First-principles data

At the SCAN level, tetragonal sodium telluride (Na2Te) in I4/mmm shows a calculated bandgap of 2.61 eV.

According to revPBE, monoclinic In5GaPSb5 in Cm has a calculated bandgap of 0.00 eV.

At the WC level, B1 rubidium fluoride(001) surface (film 11.2 angstroms in thickness) shows a calculated bandgap of 4.95 eV. In the lab, bulk RbF (Fm-3m) shows a band gap of 10.3 eV.

At the HSE06@PBE level, rhombohedral ordered GaTe0.5Se0.5 in R3m shows a calculated bandgap of 0.70 eV. In experiments on GaTe0.5Se0.5 (alloy, monoclinic, C2/m), the band gap is 1.8 eV (nanostructure, photoluminescence).

According to LDA, anatase-type tin dioxide(100) surface (film 8.0 angstroms in thickness) has a calculated bandgap of 1.57 eV. In experiments on bulk SnO2 (rutile, P42/mnm), the band gap is 3.8 eV (powder, UV-vis-NIR diffuse reflectance).

According to HSE06@PBE, rutile germanium dioxide(110) surface in P4_2/mnm (film 12.5 angstroms in thickness) has a calculated bandgap of 3.23 eV. Experimentally, bulk GeO2 (rutile, P42/mnm) has an optical gap of 5.35 eV (direct-allowed transition).

According to PBEsol, orthorhombic SrCuO2(001) surface (film 8.0 angstroms in thickness) has a calculated bandgap of 0.53 eV. When bulk SrCuO2 (Cmcm) is measured, the band gap is 1.42 eV (single crystal, 300 K, polarized absorption).

According to BLYP, tetragonal BaCoFeAs2(100) surface in I-4m2 (film 5.8 angstroms in thickness) (remark: doubtful) has a calculated bandgap of 0.00 eV.

At the PBE level, trigonal VNbN2(11-20) surface in P3m1 (film 7.8 angstroms in thickness) shows a calculated bandgap of 0.00 eV.

According to PBE+D3(BJ), a freestanding sheet of hexagonal gallium telluride (4L) has a calculated bandgap of 0.38 eV. When GaTe (P63/mmc) is measured, the smallest direct gap is 1.45 eV (film, optical transmission).

According to HSE06@PBE, a freestanding sheet of trigonal CaH2O2 in P-3m1 (3L) has a calculated bandgap of 5.37 eV.

At the HSE06@PBE level, rhombohedral ordered Mg0.5Zn0.5O(11-20) surface in R3m (film 8.1 angstroms in thickness) shows a calculated bandgap of 3.68 eV. In the lab, Mg0.5Zn0.5O (alloy) shows a band gap of 4.5 eV (film, metastable solid solution).

According to PBEsol, the (110) surface of InN in F-43m (10.6 Å film) has a calculated bandgap of 0.43 eV. Experiment gives bulk InN (zincblende, F-43m) a band gap of 0.61 eV (direct).

According to HSEsol, Sc3AlIn2N6 in Pmm2 has a calculated bandgap of 2.19 eV.

At the LDA level, orthorhombic TaWMo(010) surface in Fmm2 (film 4.6 angstroms in thickness) shows a calculated bandgap of 0.00 eV.

According to PBE, trigonal ordered Al0.5Ga0.5N(11-20) surface in P3m1 (film 9.5 angstroms in thickness) has a calculated bandgap of 2.22 eV.

At the PBE+SOC level, rock-salt yttrium monosulfide shows a calculated bandgap of 0.00 eV. When YS (Fm-3m) is measured, the band gap is 0 eV (a metal, no gap).

According to optB86b-vdW, Ta2NbIr in Fm-3m has a calculated bandgap of 0.00 eV.

According to HSE06@PBE, cubic ordered Mg0.5Zn0.5Ga2O4 in F-43m has a calculated bandgap of 4.61 eV. In the lab, Mg0.5Zn0.5Ga2O4 (alloy, spinel, Fd-3m) shows an optical gap of 4.75 eV (single crystal, pseudo-direct, optical absorption).

According to GW (G₀W₀@PBEsol), cubic BeZn3S4 in P-43m has a calculated bandgap of 3.76 eV.

At the GW (G₀W₀@PBE) level, orthorhombic gallium(II) sulfide (GaS) in Pnnm shows a calculated bandgap of 2.94 eV. Experiment gives GaS (beta, hexagonal layered, P63/mmc) a band gap of 2.62 eV (single crystal, 10 K, optical transmission).

According to HSE06@PBE, a freestanding sheet of rhombohedral lanthanum iodide (LaI3) in R-3 (1L nanosheet) has a calculated bandgap of 5.14 eV. When bulk LaI3 (Cmcm) is measured, the band gap is 3.3 eV.

At the HSE06@PBE level, a (110)-oriented surface of sellaite (magnesium fluoride) (film 9.8 angstroms in thickness) shows a calculated bandgap of 8.12 eV. When bulk MgF2 (P42/mnm) is measured, the optical gap is 11.8 eV (single crystal).

At the PBEsol level, monoclinic VReSi4(100) surface in C2/m (film 15.4 angstroms in thickness) shows a calculated bandgap of 0.00 eV.